Computed values

With HSE06, we obtain for NaBaCdBi (space group F-43m, cubic) a formation energy of -0.56 eV/atom. With r2SCAN, we obtain for Hf6CrSn2 (space group P-62m, hexagonal) a volume of 20.8 Å³/atom. Calculations on Li2HCl (space group R-3m, rhombohedral) with SCAN yield a volume of 13.1 Å³/atom. As measured, unstrained Sb2S3 (antimonite, Pnma) has a band gap of 1.7 eV. Calculations on orthorhombic Sb2S3 (biaxially strained by -0.75% in the (100) plane) with r2SCAN+D3(BJ) yield a calculated band gap of 1.47 eV. When C12H14Cl2N2O8 (P-1) is measured, the volume is 10.17 Å³/atom (120 K, diffraction). Calculations on C12H14Cl2N2O8 (space group P-1, triclinic) with LDA yield a volume of 9.3 Å³/atom. With LDA (VWN), we obtain for L21 MnPd2In (biaxially strained by +3% in the (001) plane) a net magnetic moment of 1.03 μB/atom. With r2SCAN, we obtain for TiV5Ge2 (space group P-4m2, tetragonal) (at p = 12 GPa) a lattice constant a of 4.727 Å, a lattice constant c of 4.631 Å, a density of 7.186 g/cm³, a mean distance to the nearest neighbour of 2.376 Å and a mean distance from the V site to its first shell of neighbours of 2.709 Å. When SnO2 (P42/mnm) is measured, the volume is 11.91 Å³/atom (diffraction). With rigid-ion Morse (force field), we obtain for anatase-type SnO2 a volume of 13.2 Å³/atom. Calculations on FeB-type TiB with r2SCAN yield a density of states within about 0.2 eV of the Fermi level of 0.458 states/eV per atom. With SevenNet-l3i5 (machine-learned potential), we obtain for MgGeTeO6 (space group P312, trigonal) (lattice fixed to that of CdGeTeO6) an elastic constant C44 of 17.53 GPa, a Poisson's ratio (Hill average) of 0.277, a longitudinal speed of sound in a polycrystal of 5.061 km/s, a transverse speed of sound in a polycrystal of 2.811 km/s and an elastic Debye temperature of 400.9 K. With SevenNet-0 (machine-learned potential), we obtain for FeTi2Si2 (space group P4/mbm, tetragonal) a volume of 13.7 Å³/atom. With HSE12, we obtain for La2YBiTe2 (space group Imm2, orthorhombic) (ε_[001] = -1.2%, uniaxial) a density of states within about 0.2 eV of the Fermi level of 0.414 states/eV per atom, an energy relative to the unstrained cell of 0.813 meV/atom and a uniaxial stress, positive in tension of -0.671 GPa. With r2SCAN-L, we obtain for Ta5Ti3 (space group Im-3m, cubic) a volume of 17.7 Å³/atom. Calculations on VPd5 (space group Cmmm, orthorhombic) (biaxially strained by -1.6% in the (100) plane) with r2SCAN (remark: doubtful: the average over energy may be far from the value at the Fermi level itself, and can even change the other way) yield a density of states within about 0.2 eV of the Fermi level of 0.989 states/eV per atom. With MACE-MPA-0 (machine-learned potential), we obtain for Ba2CuCd4Al3 (space group P-4m2) (remark: without LO-TO splitting) a highest zone-center phonon frequency of 206 cm-1. With PBEsol, we obtain for Co2Au2In3Sn (space group Pmm2) a density of 11.11 g/cm³, a mean distance to the nearest neighbour of 2.611 Å, a lattice constant a of 3.516 Å, a lattice constant b of 4.027 Å, a lattice constant c of 10.29 Å and a mean distance from the Co site to its 9 nearest neighbours of 2.639 Å. Calculations on CuGeSiP3 (space group Cm) (Cm order with 57% unlike pairs) with PET-MAD-S 1.6 (machine-learned potential) yield a formation energy of -0.16 eV/atom. With SevenNet-l3i5 (machine-learned potential), we obtain for Sn8Pb (space group I4/mmm, tetragonal) a lowest optical phonon at the zone centre (negative if imaginary) of 19.10 cm⁻¹. With PBEsol+DMFT, we obtain for ZrCrAs (space group Pnma, orthorhombic) (lattice fixed to that of ZrCrP) a largest lasting moment of a d shell in the paramagnet of 1.434 μB, a largest instantaneous moment of a d shell of 2.439 μB and a mass enhancement of the quasiparticles of 2.675. With PET-MAD-S 1.6 (machine-learned potential), we obtain for ZrTa5B6 (space group C2/m, monoclinic) (biaxially strained by +1% in the (001) plane) a volume of 12.7 Å³/atom. Calculations on Al4GaN4As (space group I-4m2, tetragonal) (ε_[001] = +1.5%, uniaxial) with r2SCAN yield a volume of 12.5 Å³/atom. Calculations on hexagonal GeSb4Te7 (space group P-3m1, trigonal) (applied [0001]–[1-100] shear of +3%) with r2SCAN+rVV10 yield an energy relative to the unstrained cell of 2.278 meV/atom and a shear stress of 0.788 GPa. With BEEF-vdW, we obtain for CoTi2Te4 (space group C2/m, monoclinic) a formation energy of -0.47 eV/atom. Calculations on ZrB12 (space group Fm-3m, cubic) with r2SCAN yield a formation energy of -0.23 eV/atom.